When GeSb$_2$Se$_2$Te$_2$ [R3m] is calculated with r2SCAN+rVV10, the lattice parameter along the a axis is 4.125 angstrom and the unit-cell edge length c is 40.54 angstrom.
When SnSSe [P3m1] is calculated with r2SCAN+D3(BJ), the electron effective mass m* is 0.33 m_e.
We ran rSCAN on BN [P$\bar{6}$m2] and found that its theoretical electronic band gap is 4.88 eV. Experiment gives BN (P-6m2) an optical gap of 6.04 eV (deep-UV cryogenic micro-photoluminescence of the exciton).
When a (11$\bar{2}$0) slab of ordered Cd$_{0.5}$Zn$_{0.5}$S [R3m] (8.0 Å film) is calculated with PBE, the conduction band minimum below the vacuum level is 4.10 eV.
When Ti3VSi2C2 [P3m1] is calculated with PBEsol, the electronic DOS in a window of about ±0.4 eV centered on the Fermi energy is 0.453 states/eV per atom.
We ran PBEsol on HgMgZn2S2Se2 [Ima2] and found that its average distance from Mg to its 4 nearest neighbors is 2.498 angstrom.
We ran LDA on HfZrS4 [C2/m] and found that its volume per atom is 20.9 Å³/atom.
When HfSiC$_2$ [R3m] is calculated with PBE, the formation energy is -0.02 eV per atom.
We ran PBEsol on the (11-20) surface of LiGaSe2 [R3m] (4.1 Å film) and found that its conduction band minimum below the vacuum level is 3.75 eV.
When a (1 1 0) slab of rock-salt InN [Fm$\bar{3}$m] (9.9 Å film) is calculated with r²SCAN, the E$_{vac}$ − E$_F$ is 4.52 eV.
When Sc$_2$BaB$_2$O$_7$ [R32] is calculated with MACE-MPA-0 (machine-learned potential), the G$_{VRH}$ is 18.94 GPa, the Hill Young's modulus E$_H$ is 52.37 GPa, the C$_{11}$ is 113.2 GPa, the C$_{12}$ is 53.34 GPa, the C$_{13}$ is 53.17 GPa and the C$_{33}$ is 122.8 GPa.
We ran PBEsol on a (1 0 0) slab of Bi$_2$InTl [Pmma] (7.2 Å film) and found that its mean nearest-neighbour distance is 3.355 angstrom, its slab thickness between the outermost nuclei is 5.118 angstrom and its closest atom–atom distance is 3.264 angstrom.
When a (10$\bar{1}$0) slab of LiAgCl$_2$ [R$\bar{3}$m] (6.5 Å film) is calculated with PBEsol, the valence band maximum below the vacuum level is 5.91 eV.
We ran PBE+D4 on a (1 1 0) slab of zinc-blende ZnO (9.8 Å film) (remark: doubtful: it includes the strain energy of another functional's geometry) and found that its surface energy σ is 1.14 J/m2.
We ran SevenNet-l3i5 (machine-learned potential) on BNbO4 [I41/amd] and found that its formation energy is -2.49 eV per atom.
We ran PBE on WHfO$_4$ [P$\bar{1}$] and found that its bulk modulus is 227 GPa.
We ran r2SCAN+rVV10 on YAuMg [P-62m] and found that its theoretical electronic band gap is 0.00 eV.
When Pb substituting for Ga (site 3 of 4) in Ga4Se3S [P3m1] (25% Pb) is calculated with LAK, the theoretical highest occupied to lowest unoccupied eigenvalue gap is 0.000 eV.
We ran vdW-DF-cx on a neutral Nb-on-W antisite defect (Nb$_\text{W}$) in WNbS$_4$ [P$\bar{6}$m2] (24-atom cell, from the pure elements) (remark: doubtful: it includes the strain energy of another functional's geometry) and found that its formation energy is -0.76 eV.
When Rh$_6$MgAs$_4$ [P$\bar{6}$m2] is calculated with PBE, the electronic DOS in a window of about ±0.4 eV centered on the Fermi energy is 0.468 states/eV per atom.
When Zn substituting for Ga in a sheet of AlGaCl6 (1 in 4) is calculated with PBEsol, the E$_{vac}$ − E$_F$ is 7.72 eV.
When AgLiNa$_2$Cl$_4$ [R$\bar{3}$m] is calculated with PBE, the electron effective mass m* is 0.47 m_e.
When Mg-site Ag (Ag$_\text{Mg}$) (next to 12 Mg) in Mg$_2$Li [P$\bar{3}$m1] (1 in 16) is calculated with r2SCAN+D3(BJ), the electronic DOS in a window of about ±0.4 eV centered on the Fermi energy is 0.411 states/eV per atom.
We ran LDA on a film with its surfaces parallel to the (001) planes of NiHf (about 8 Å thick, with Zr for the outermost Hf) and found that its E$_{vac}$ − E$_F$ is 4.19 eV.